Formula & Space group & System & Functional & Remark & Result & observed \\
\hline
rhombohedral TaLi$_{3}$S$_{3}$Te & R3m & - & HSE & doubtful & electron effective mass m* 1.69 m₀ & - \\
orthorhombic AlNi$_{6}$Co$_{5}$ & Immm & - & r²SCAN & without LO-TO splitting & highest phonon wavenumber at q = 0 (without LO–TO splitting) 341 cm⁻¹ & - \\
hexachlorobenzene (C$_{6}$Cl$_{6}$) & - & +0.5% biaxial strain in the (100) plane & HSE06+D3 & - & first-shell C bond distance (max.) 1.397 Å; strain perpendicular to the (100) plane -0.516 % & - \\
trigonal TaYN$_{2}$O & P3$_{2}$21 & - & LDA & - & calculated band-gap energy 1.63 eV & TaYN2O (alloy, Pnma): band gap 2.1 eV (diffuse reflectance) \\
tetragonal LiAgBa$_{2}$Te$_{2}$F$_{2}$ & P$\bar{4}$m2 & - & r²SCAN & - & calculated direct gap E$_{g}$,dir 2.505 eV & - \\
orthorhombic Ti$_{4}$Ge$_{3}$O & Cmmm & - & r²SCAN & - & density of states within about 0.2 eV of the Fermi energy 0.655 states/eV per atom & - \\
monoclinic Sr$_{2}$SiCN$_{4}$ & C2/m & -0.8% biaxial strain in the (001) plane & GGA-PBEsol & - & static dielectric constant κ 8.6 & - \\
MgCdZn4Se6 & P3m1 & - & PET-OMAD-S (machine-learned potential) & - & formation energy -0.73 eV/atom & - \\
tetragonal BeMgSi$_{2}$P$_{4}$ & I$\bar{4}$ & - & PET-OMat-S (machine-learned potential) & - & polycrystalline shear modulus in the Voigt-Reuss-Hill approximation 47.41 GPa; isotropic Young's modulus in the Voigt–Reuss–Hill (VRH) scheme 118.9 GPa; second-order elastic constant C$_{11}$ 125.4 GPa; second-order elastic constant C$_{12}$ 56.02 GPa; second-order elastic constant C$_{13}$ 59.69 GPa; second-order elastic constant C$_{33}$ 124.8 GPa & - \\
tetragonal RuSr$_{2}$S$_{4}$ & I4/mmm & at 2 GPa & HSE & - & density of states within about 0.2 eV of the Fermi energy 0.251 states/eV per atom & - \\
NiAg8In5 & Amm2 & at 10 GPa & r²SCAN & - & density of states within about 0.4 eV of the Fermi energy 0.303 states/eV per atom & - \\
orthorhombic WNb$_{2}$TaSe$_{8}$ & Pmm2 & - & GFN1-xTB (tight binding) & without LO-TO splitting & highest phonon wavenumber at q = 0 (without LO–TO splitting) 275 cm⁻¹ & - \\
monoclinic AuCl$_{3}$ & P2$_{1}$/c & - & HSE06@PBE & - & calculated band-gap energy 2.45 eV & - \\
orthorhombic Ta$_{2}$SiGe & Pmmm & - & PET-OMAD-S (machine-learned potential) & - & incompressibility 176 GPa & - \\
monoclinic CoY$_{3}$Te & P2$_{1}$/m & +1.5% shear strain between [010] and [100] & GGA-PBEsol & - & density of states within about 0.2 eV of the Fermi energy 0.816 states/eV per atom; E$_{strain}$ 0.720 meV/atom; shear stress component 0.618 GPa & - \\
Rh2Ni3 & Immm & - & LDA & doubtful: it includes the strain energy of another functional's geometry & formation energy 0.08 eV/atom & - \\
orthorhombic BiIn$_{4}$Ag$_{2}$SbSe$_{4}$ & C222 & - & PBE0 & - & average volume per atom 30.9 Å3/atom & - \\
trigonal TiTa$_{2}$Sr$_{3}$O$_{9}$ & P$\bar{3}$m1 & -1.6% uniaxial strain along [11-20] & LDA & - & average volume per atom 12.2 Å3/atom & - \\
tetragonal Ga$_{5}$CoLa & P4/mmm & - & PET-OMat-S (machine-learned potential) & - & formation energy -0.43 eV/atom & - \\
AlBiO3 & C2/m & - & TASK & - & hole effective mass (harmonic mean over directions) 1.783 m₀; median of the optical transition energies 8.082 eV & - \\
monoclinic AuRbI$_{4}$O$_{12}$ & C2 & - & SOGGA & - & calculated direct gap E$_{g}$,dir 2.366 eV & band gap 2.5 eV \\
rhombohedral WPtSe$_{4}$ & R$\bar{3}$m & - & r²SCAN+rVV10 & - & unit cell dimension a 3.538 Å; c 36.70 Å; D$_{calc}$ 8.703 g cm⁻³; mean nearest-neighbour distance 2.529 Å & - \\
tetragonal ZnMgAg$_{2}$Pd$_{4}$ & P4/mmm & - & PET-MAD-S 1.6 (machine-learned potential) & - & average volume per atom 15.4 Å3/atom & - \\
monoclinic CoTaScSi$_{2}$ & C2/m & - & r²SCAN & - & density of states within about 0.2 eV of the Fermi energy 0.599 states/eV per atom & - \\